Task: estimate the PET-MAD-S 1.6 (machine-learned potential) result for orthorhombic Nb2AsP [Imm2].
Answer: volume 16.8 Å³/atom

Q: What does PBEsol give for rock-salt barium oxide?
A: The volume is 20.7 Å³/atom.

Task: estimate the PBEsol result for GaInO3 [R-3].
Answer: volume 11.2 Å³/atom
In experiments on GaInO3 (P63/mmc), the volume is 11.42 Å³/atom (diffraction).

Q: What does PBEsol give for tetragonal Th4O4Se3S [I4mm]?
A: The volume is 18.3 Å³/atom.

Task: estimate the PBEsol result for B2NP [R3m].
Answer: volume 8.7 Å³/atom

Q: What does r2SCAN give for tetragonal Ag2ReTcO8 [I-4]?
A: The volume is 13.7 Å³/atom.

Q: What does PBEsol give for B20 iron monosilicide?
A: The volume is 10.7 Å³/atom.

Q: What does PBE give for hexagonal SnSiC2 [P6_3mc]?
A: The volume is 13.3 Å³/atom.

Task: estimate the PBE result for tetragonal Li2Zn2AsP [P-4m2].
Answer: volume 16.8 Å³/atom

Q: What does PBEsol give for monoclinic WMoSi4 [C2/m]?
A: The volume is 13.3 Å³/atom.

Q: What does PBEsol give for monoclinic ZrTiGeSi3 [C2]?
A: The volume is 15.5 Å³/atom.

Q: What does MACE-MPA-0 (machine-learned potential) give for orthorhombic RhPtO4 [Pmmm]?
A: The volume is 11.1 Å³/atom.